According to r²SCAN, tetragonal WBaO4 [#141] has a mean atomic volume of 19.3 Å³/atom.
At the revTPSS level, tetragonal ZnCdHf [#129] shows a mean atomic volume of 18.3 Å³/atom.
According to HISS, orthorhombic Al6Ir2CoNb2Ti [#65] has a mean atomic volume of 14.4 Å³/atom.
At the r²SCAN level, thortveitite-type Y2Si2O7 ((100) biaxial strain, ε = +0.75%) shows a mean atomic volume of 13.1 Å³/atom. When unstrained Y2Si2O7 (C2/m) is measured, the volume is 12.92 Å³/atom (280 K, diffraction).
At the PET-MAD-S 1.6 (machine-learned potential) level, SrAlLaIn [P4mm] shows a mean atomic volume of 30.7 Å³/atom.
According to PET-MAD-S 1.6 (machine-learned potential), monoclinic WZr5 [#12] has a mean atomic volume of 22.1 Å³/atom.
According to PET-OMAD-S (machine-learned potential), stannite-type HgCu2GeTe4 has a mean atomic volume of 28.2 Å³/atom.
At the r²SCAN level, orthorhombic Au2K2SeS [#26] shows a mean atomic volume of 32.1 Å³/atom.